triclinic CuFe5N4 (P1, triclinic); r2SCAN; formation energy 0.1 eV/atom
orthorhombic Be3WN4 (Pmn21, orthorhombic); HSE06; calculated band gap 4.1 eV
tetragonal FeRhAl2 (I4/mmm, tetragonal), double counting: fixed, bands: r2scan, kelvin: 600; r2SCAN+DMFT at 600 K with a fixed double counting; magnetic ions' share of the states at the poorer edge of the gap by DMFT, taken as 0 if there is no gap or a wide band sets it 0.00 %
Ca5Fe6O14 (R-3); r2SCAN; net magnetic moment 0.0 μB/atom
monoclinic Fe2ScSbS5 (P21/m, monoclinic); HSE06+D3; volume 21 Å³/atom
MgSb2S4 (C2/m); HSE06; calculated band gap 2.0 eV
orthorhombic Na3AgPd2Te4 (Pmn21, orthorhombic); DD-r2SCANH with spin-orbit coupling; calculated band gap 1.0 eV
tetragonal CrNb5WO4 (P4/mmm, tetragonal); r2SCAN; bulk modulus 229 GPa
Rb3NbTe4 (I-43m); r2SCAN+rVV10; density 4.29 g/cm³; energy above competing phases 42 meV/atom; cohesive energy 3.36 eV/atom
monoclinic Y2MoN3 (C2/m, monoclinic); r2SCAN; density 6.46 g/cm³; energy above competing phases 94 meV/atom; cohesive energy 6.14 eV/atom; states at Fermi level 0.10 per eV per atom
rhombohedral NaScGaZr2N5 (R3m, rhombohedral); r2SCAN; bulk modulus 156 GPa
MnPdCl6 (R-3); HSE06; volume 22 Å³/atom
trigonal FeS (P321, trigonal); r2SCAN; bulk modulus 94 GPa; vs observed: FeS (P-62c): bulk modulus 73 GPa (300 K, compression data)
LaMg3As3 (Pnnm); r2SCAN+rVV10; calculated band gap 1.0 eV
cubic Sr2FeH6 (Fm-3m, cubic); r2SCAN; energy to give off H2 1.26 eV per molecule; mass that the first step gives off as H2 0.85 %
NiFe2Se3 (Cmme); r2SCAN+rVV10; net magnetic moment 0.2 μB/atom
triclinic CaCoCrWSe6 (P-1, triclinic); r2SCAN (remark: the magnetic order is undecided); largest atomic moment 3.00 μB; magnetisation 0.11 T; size of the spin polarisation at Fermi level 29 %; lead of parallel spins over the best other order -9 meV per magnetic atom
rhombohedral Zr3Sb2S8 (R-3m, rhombohedral); HSE06+D3; volume 23 Å³/atom
monoclinic LaMg2MnGaP4 (Cm, monoclinic); r2SCAN+rVV10; net magnetic moment 0.0 μB/atom
NiAs-type NiTe (P63/mmc); HSE06; calculated band gap 0.0 eV
Cu2O(SeO3) (P41); HSE06; mean altermagnetic splitting in HSE06 0.071 eV
hexagonal TiNb3S6 (P6322, hexagonal); r2SCAN (remark: the magnetic order is undecided); net magnetic moment 0.1 μB/atom
HfNbC2 (R-3m); r2SCAN; formation energy -0.9 eV/atom
cubic Mo2MnRu3Zn2 (Pn-3m, cubic); r2SCAN; shear modulus 85 GPa; Young's modulus 226 GPa
MgVP2O6N (C2); r2SCAN+U; density 3.56 g/cm³
(CH3F)2(Cl2) (C2/m); HSE06; calculated band gap 4.5 eV
hexagonal MoMn4Ru3 (P-6m2, hexagonal), (10-10) face; r2SCAN; surface energy 2.2 J/m2
tetragonal NbSiTe (P4/nmm, tetragonal); r2SCAN; shear modulus 29 GPa; Young's modulus 70 GPa
Mo4RhB4 (Amm2); r2SCAN; net magnetic moment 0.0 μB/atom
trigonal Sb2Se3 (P31m, trigonal); optB86b-vdW; volume 33 Å³/atom; vs observed: Sb2Se3 (Pnma): volume 27.09 Å³/atom (diffraction)
rhombohedral HfSnN2 (R3m, rhombohedral); r2SCAN+rVV10; calculated band gap 0.9 eV
monoclinic CuNiHfO4 (P2/c, monoclinic); r2SCAN+U; net magnetic moment 0.0 μB/atom